At the DFT-PBE level, hexagonal Ti3Co3SiGe2 in P-6 shows a formation energy from the elements of -0.65 eV atom⁻¹.
According to DFT-PBE, a neutral vacant N site (Va_N) (next to 4 Ga) in trigonal ordered Ga0.5Al0.5N in P3m1 (32-atom cell, from the pure elements) has a formation energy of 3.29 eV.
According to DFT (LDA), a neutral P vacancy (site 3 of 3) in B6P5N in Cm (36-atom cell) (remark: doubtful: the moment doesn't fit the electron count, so bands are partly filled on this k-mesh) has a net spin magnetization integrated over the cell of 0.607 μB and a maximum atom-resolved spin moment of 0.092 μB.
According to DFT-r2SCAN, a neutral vacant Ba site (Va_Ba) in tetragonal BaAl4 in I4/mmm (45-atom cell) has a density of states N(E) averaged over approximately EF ± 0.4 eV of 0.259 states/eV per atom.
At the rev-vdW-DF2 level, a freestanding sheet of trigonal PbGeCTe in P3m1 (2 layers) shows a density of states N(E) averaged over approximately EF ± 0.2 eV of 0.250 states/eV per atom.
At the DFT-PBEsol level, C40 tantalum disilicide shows an atomic volume of 14.3 Å^3/atom. In the lab, it shows a volume of 14.47 Å³/atom (diffraction).
At the PET-OMat-S (machine-learned potential) level, orthorhombic VPtNi in Imm2 shows a formation energy from the elements of -0.43 eV atom⁻¹.
According to DFT-PBEsol, a substitutional Pt impurity at the Rh site (Pt_Rh) in cubic Ru3RhAl4 in Im-3m (1 in 4) has a density of states N(E) averaged over approximately EF ± 0.4 eV of 0.632 states/eV per atom.